Compound & Space group & observed & Functional & Result \\
\hline
MgZn2S3 & I-4m2 & - & DFT (r2SCAN) & computed band gap 3.11 eV \\
cubic LuTl$_3$ & Pm$\bar{3}$m & a = 4.638 Å & DFT-PBEsol & density ρ 13.07 g cm⁻³; average nearest-neighbor distance ⟨d$_{NN}$⟩ 3.284 Å; a-axis length 4.644 Å; avg. NN distance at the Lu site (12 neighbors) 3.284 Å \\
Sn2Si & I41/amd & - & GFN1-xTB (tight binding) & atomic volume 19.4 Å³/atom \\
hexagonal TiWAlC & P$\bar{6}$m2 & - & DFT-PBEsol & computed band gap 0.00 eV \\
tetragonal HfSnO$_4$ & I4$_1$/amd & - & DFT-PBEsol & atomic volume 12.9 Å³/atom \\
aluminium nitride & - & band gap = 5.9 eV & HSE06@PBE & computed band gap 5.54 eV \\
rhombohedral TiMoC & R3m & - & DFT-PBEsol & lowest zone-center optical phonon frequency (negative if imaginary) 220.5 cm⁻¹ \\
trigonal BAl$_2$As$_3$ & P3m1 & - & HSE06@PBE & computed band gap 1.15 eV \\